First-principles data

crystal, space group, system, experiment, method, remark, result
HfZrGe2O8, I-4m2, -, -, MACE-MPA-0 (machine-learned potential), -, bulk modulus K 194 GPa
SrSnS3, Pnma, "(010) surface, 5.8 Å film", -, DFT (PBE), doubtful: it includes the strain energy of another functional's geometry, surface energy γ 0.4 J/m2
K5Cl4Br, R-3m, -, -, DFT (PBE), -, lattice constant a 4.557 Å; cell length c 55.87 Å
BaS2, C2/c, -, "BaS2 (C2/c): optical gap = 2.7 eV (give or take 0.1, taken as an indirect gap, at room temperature, from a Tauc plot of transmittance, on a polycrystalline film)", HSE06 hybrid DFT, -, calculated electronic band gap 2.7 eV
Cu4Al3(11-20) surface, R-3m, thickness t = 5.4 Å, -, EAM (force field), -, surface energy γ 1.4 J/m2
ScYSi2O7, C2, "neutral silicon-site vacancy, 33-atom simulation cell", -, r²SCAN+D3(BJ), -, calculated largest E_g near the Fermi energy 3.406 eV; calculated energy gap between occupied and unoccupied states 0.699 eV
Zr2GeSiO8, P-4m2, -, -, DFT (PBEsol), -, lattice constant a 5.918 Å; cell length c 8.388 Å
PbSnSTe(11-20) surface, R3m, thickness t = 8.6 Å, -, SCAN, -, calculated direct band gap 1.099 eV
molybdenum trioxide (MoO3), -, free-standing 2D crystal, -, r²SCAN+rVV10, -, electron affinity (EA) 6.9 eV
GaAlO3, R3c, -, "GaAlO3 (alloy, R-3c): band gap = 6.45 eV (film, XPS energy-loss onset)", HSE06@PBE, -, calculated electronic band gap 5.8 eV
silicon carbide (SiC), P3m1, -, SiC (3C): band gap = 2.3 eV (indirect; same value listed for 0 K and room temperature), HSEsol, -, calculated largest E_g near the Fermi energy 2.606 eV; calculated energy gap between occupied and unoccupied states 2.606 eV
Nb2O5, Pmmn, "(010) surface, 12.9 Å film", Nb2O5 (phase not stated): electron affinity = 4.25 eV, DFT (PBEsol), -, electron affinity (EA) 4.6 eV
Ag2ClBr, R-3m, biaxially strained by -1.5% in the (0001) plane ({111} in cubic notation), -, GFN1-xTB (tight binding), -, calculated largest E_g near the Fermi energy 1.806 eV; calculated energy gap between occupied and unoccupied states 1.806 eV
face-centered cubic palladium(111) surface, -, thickness t = 4.5 Å, -, DFT (PBEsol), -, average nearest-neighbor distance 2.740 Å; film thickness measured between the outermost atomic centers 2.242 Å; minimum distance between any two atoms 2.740 Å
MnCoF4, -, "slab cut parallel to the (100) plane, ~10 Å slab cut parallel to {110} of the tetragonal parent structure, with H occupying the outermost F sites", -, DFT (PBEsol), -, electron work function 4.4 eV
PbHgTe2, R3m, "free-standing 2D crystal, thickness of 2 layers", -, r²SCAN+D3(BJ), -, CBM effective mass 0.07 m_0
Sn2GeSe6, C2/m, -, -, PBEsol+D3(BJ), doubtful: it includes the strain energy of another functional's geometry, formation energy per atom -0.3 eV/atom
InSbSeTe2, R3m, "sheet, 2 layers", -, PBE+D3(BJ), -, cleavage energy 0.5 J/m2
chromium thiophosphate (CrPS4), C2/m, -, optical gap = 1.4 eV (optical absorption edge), DFT-LDA, -, calculated electronic band gap 0.4 eV
InBP2, R3m, "zinc-for-indium substitution, 25% Zn doping", -, PBE+D3(BJ), -, D(E) averaged from about 0.4 eV below to about 0.4 eV above E_F 0.139 states/eV per atom
CuPd3, Pm-3m, -, -, PET-OMat-S (machine-learned potential), -, transverse elastic wave velocity in the polycrystal 2.089 km s⁻¹; Θ_D (elastic) 287.4 K
NaCrS2, P-3m1, "(11-20) surface, 3.5 Å film", -, DFT-LDA, -, electron work function 4.7 eV
Ga4Al2As5N, Pm, "neutral As vacancy (site 2 of 5), 24-atom cell, from the pure elements", -, DFT-LDA, doubtful: it includes the strain energy of another functional's geometry, E_form 3.0 eV
GaAl4N5, R3m, -, -, DFT (PBE), -, bulk modulus K 189 GPa